Simulation summary

DFT (PBEsol) gives sudovikovite (PtSe2) a calculated electronic band gap of 0.0 eV. Measurements on PtSe2 (1T, P-3m1) find a band gap of 0.62 eV (film, bilayer, scanning tunneling spectroscopy).
DFT (LDA) gives AgAl7 in Cmmm (on the lattice of CuAl7) an electronic DOS in a window of about ±0.2 eV centered on the Fermi energy of 0.328 states/eV per atom.
DFT (LDA) predicts that MoWZr2 in P4mm has an enthalpy of formation of 0.0 eV per atom.
hybrid DFT (HSE06) predicts that Al3GaHf2 in R-3m has an electronic DOS in a window of about ±0.2 eV centered on the Fermi energy of 0.233 states/eV per atom.
HLE17 predicts that GeS2 in Fdd2 (+4.5% shear strain between [001] and [010]) has a calculated minimum direct band gap of 2.852 eV.
PET-OMAD-S (machine-learned potential) predicts that Bi2ZnMg2CaN6 in P1 has a bulk modulus B of 104 GPa.
DFT (r2SCAN) predicts that CuAgBa2Te2F2 in P-4m2 (at 2 GPa) has a V/N of 23 Å³/atom.
MACE-MPA-0 (machine-learned potential) predicts that Ag2Ca in Imma (+1.5% biaxial strain in the (010) plane) has a V/N of 24 Å³/atom. Measurements on unstrained Ag2Ca (Imma) find a volume of 23.05 Å³/atom (diffraction).
DFT (r2SCAN) gives In5SnBi3Te in P1 a maximum phonon frequency at Γ (simulation cell) of 179.6 cm^-1.
PET-OMAD-S (machine-learned potential) gives AuPdTi in I4mm (remark: without LO-TO splitting) a maximum zone-center phonon frequency (no LO-TO splitting) of 216 cm^-1.
DFT (r2SCAN) gives Cs2Ag2SeTe in P-6m2 (on the lattice of Rb2Ag2SeTe) an average distance from each atom to its closest neighbor of 3.020 Å and an average of the 12 shortest interatomic distances from the Cs site of 3.703 Å.
LAK predicts that Sn2YLa in Amm2 has a V/N of 31 Å³/atom.